First-principles data

At the HSE06 level, SrFeCO2 [P4/mmm] (spins ferromagnetic) shows a calculated band gap of 0.00 eV.
According to GGA-PBE, cubic perovskite potassium manganese fluoride [Pm3̄m] (collinear AFM, moments changing sign from one (110) plane to the next) has a calculated band gap of 2.02 eV.
At the GGA-PBE level, CdHgSnTe₄ [I4̄] shows a calculated band gap of 0.30 eV.
Experiment gives W0.5Mo0.5S2 (alloy, P63/mmc) a band gap of 1.4 eV (photoluminescence at ambient conditions). At the GW (G₀W₀@LDA) level, ordered W₀.₅Mo₀.₅S₂ [P6̄m2] shows a calculated band gap of 1.17 eV.
At the HSEsol level, an atomically thin sheet of ScTeCl (uniaxial strain ε_xx = -2%, x ∥ shortest lattice vector) shows a calculated band gap of 2.97 eV.
According to PBE+D3(BJ), Ga2AlP2N [P3m1] (-1.5% biaxial strain in the (11-20) plane) has a calculated band gap of 0.00 eV.
As measured, unstrained FeSe2 (Pnnm) has a band gap of 0.9 eV. At the B3LYP level, marcasite-type FeSe2 [Pnnm] (+1% biaxial strain in the (010) plane) shows a calculated band gap of 1.93 eV.
According to PBE0@PBE, Mg2H2GeO5 [Imm2] (+1.5% shear strain between [010] and [001]) has a calculated band gap of 6.33 eV.
According to PBE+D3(BJ), Ag₃Ga₃Se₅Te [Cm] has a calculated band gap of 0.00 eV.
According to GGA-PBE, PbCaZrRuO₆ [F4̄3m] has a calculated band gap of 0.00 eV.
According to GGA-PBE, LiNd₂AgP₄ [P4̄m2] (keeping the LiNd₂AgAs₄ lattice) has a calculated band gap of 0.00 eV.
At the r²SCAN level, IrNi₃SiGe₃ [Pm] shows a calculated band gap of 0.00 eV.
According to GGA-PBE, ZnGeSn₂N₄ [I4̄] (-2.4% equibiaxial strain in (001)) has a calculated band gap of 0.00 eV.
According to r²SCAN, CuScSSe [Pmm2] has a calculated band gap of 1.35 eV.
As measured, Fe3Se4 (C2/m) has a band gap of 0 eV (metallic, no gap). At the r2SCAN+rVV10 level, Fe₃Se₄ (triiron tetraselenide) [C2/m] (spin-polarized, FM) shows a calculated band gap of 0.00 eV.
According to HSE06@PBE, Zn₃Se₂Te [Imm2] has a calculated band gap of 1.81 eV.
At the TPSS level, ordered W₀.₅Mo₀.₅Co₃ [P6̄m2] (uniaxial strain ε = +2% along [112̄0]) shows a calculated band gap of 0.00 eV.
According to r²SCAN, ordered GaSe₀.₅S₀.₅ [P6̄m2] (ordered, space group P6̄m2, 33% unlike pairs) has a calculated band gap of 1.46 eV.
According to HSE06, ordered In₁.₅Al₀.₅O₃ [R3] has a calculated band gap of 3.37 eV.
At the LDA level, ordered Ge₀.₂₅Si₀.₇₅O₂ [Cmmm] shows a calculated band gap of 3.96 eV.
According to r²SCAN, Ti₂TaVSi₄ [Pmmm] (uniaxial strain ε = -1.5% along [010]) has a calculated band gap of 0.00 eV.
At the HSE06@PBE level, Ga₂Al₂Sb₃As [Fmm2] shows a calculated band gap of 0.89 eV.
According to GLLB-SC, ordered Cd₀.₅Zn₀.₅Te [R3m] (uniaxial strain ε = -1% along [112̄0]) has a calculated band gap of 1.15 eV.
Experimentally, unstrained MgCl2 (R-3m) has a band gap of 9.2 eV. According to GGA-PBEsol, MgCl₂ (magnesium chloride) [P4₂/mnm] (+2% biaxial strain in (001), no Poisson relaxation) has a calculated band gap of 4.23 eV.